Crystal & Space group & Method & Remark & Result & expt. \\
\hline
Ni7Ge & Cmmm, orthorhombic & r²SCAN & - & largest atomic moment 0.64 μB; magnetisation 0.49 T; size of the spin polarisation at Fermi level 54 %; lead of parallel spins over the best other order 27 meV per magnetic atom & - \\
NiNb4Se8 & P63/mmc & r²SCAN & - & largest atomic moment 1.18 μB; magnetisation 0.08 T; size of the spin polarisation at Fermi level 5 %; lead of parallel spins over the best other order 26 meV per magnetic atom & - \\
Ni3O4 & Cmmm, orthorhombic & r²SCAN & - & largest atomic moment 1.58 μB; magnetisation 0.00 T; lead of parallel spins over the best other order -171 meV per magnetic atom & - \\
Sr2NiMoO6 & I4/m & PBE0 & - & largest atomic moment 1.72 μB; magnetisation 0.00 T; lead of parallel spins over the best other order -15 meV per magnetic atom & ordered moment = 1.92 μB (for Ni, 2 K, neutron powder diffraction) \\
Ba6AgO2 & R-3, rhombohedral & r2SCAN+rVV10 & - & largest atomic moment 0.06 μB; magnetisation 0.05 T; size of the spin polarisation at Fermi level 53 % & - \\
CoCN2 & P63/mmc & r2SCAN+U & - & largest atomic moment 2.58 μB; magnetisation 0.00 T; lead of parallel spins over the best other order -60 meV per magnetic atom & - \\
Ba8LuCr7F40 & P1, triclinic & r2SCAN+U & the magnetic order is undecided & largest atomic moment 2.39 μB; magnetisation 0.13 T; lead of parallel spins over the best other order -1 meV per magnetic atom & - \\
ScMoO4 & Pbcn, orthorhombic & r2SCAN0 & - & largest atomic moment 0.51 μB; magnetisation 0.00 T; lead of parallel spins over the best other order -1 meV per magnetic atom & - \\